First-principles data

| Formula | Space group | Theory | Formation energy [eV atom⁻¹] | measured |
|---|---|---|---|---|
| HfZr2Pd3Pt6 | P4/mmm | r2SCAN | -1.06 | - |
| Ca2BeN2 | I4/mmm | r2SCAN | -1.16 | - |
| BeAlAsTe | P63mc | r2SCAN | -0.53 | - |
| LiGeBO3 | P63 | HSE06 | -2.04 | - |
| CdGeO3 perovskite | Pnma | r2SCAN | -1.56 | - |
| Ni2B | Fddd | r2SCAN | -0.26 | Ni2B (tetragonal, I4/mcm): formation enthalpy = -63.8 kJ/mol (298 K) |
| ThVN3 | C2/c | r2SCAN | -1.50 | - |
| Ca4Tb2Pb2CO | P4/mmm | r2SCAN | -1.21 | - |
| Sc3MoN4 | P2/c | r2SCAN | -1.78 | - |
| TiH2 | R-3m | vdW-DF3-opt2 | -0.54 | TiH2 (phase not stated): formation enthalpy = -144.3 kJ/mol (298 K) |
| B2 ScPt | - | revTPSS | -1.16 | formation enthalpy = -209.6 kJ/mol |
| Zn2AuGaTe4 | I-42m | r2SCAN | -0.42 | - |
| V2WO6 | P321 | r2SCAN+U | -2.38 | - |
| InPF6 | Pa-3 | r2SCAN+rVV10 | -2.66 | - |
| Cs2Te2S | Pnma | r2SCAN | -0.94 | - |
| MgCu3 | Pm-3m | r2SCAN | -0.03 | - |
| Sr2MnTe6 | Amm2 | r2SCAN+rVV10 | -0.96 | - |
| KCrF3 | Pnma | r2SCAN | -2.88 | - |
| Nb3TcSi8 | P4/mmm | r2SCAN | -0.44 | - |
| MnPd3 | P63/mmc | r2SCAN | -0.34 | - |
| Zr2CI2 | P3m1 | r2SCAN+D4 | -1.04 | - |
| MnScGaS4 | Pnma | r2SCAN | -1.40 | - |
| TaVO4 | Cmmm | r2SCAN+U | -2.92 | - |
| Zn4SiO6 | I-4 | HSE06 | -1.84 | - |
| AgCl | P63/mmc | r2SCAN | -0.64 | AgCl (chlorargyrite, Fm-3m): formation enthalpy = -127.07 kJ/mol, or -0.6585 eV/atom (298.15 K) |
| Li3BaYMg2Sb4 | P21/m | r2SCAN | -0.95 | - |
| Hf2Zr2C3Cl2 | P-3m1 | r2SCAN+D4 | -1.45 | - |
| InGaP2 | P3m1 | r2SCAN | -0.40 | - |
| CdMnIn4O8 | F-43m | r2SCANh | -1.79 | - |
| LiBeSb | P63mc | r2SCAN+rVV10 | -0.33 | - |
| Cu3MgO4 | P42/m | r2SCAN+U | -1.28 | - |
| Rb3Cu5Se5 | Cmcm | r2SCAN+rVV10 | -0.56 | - |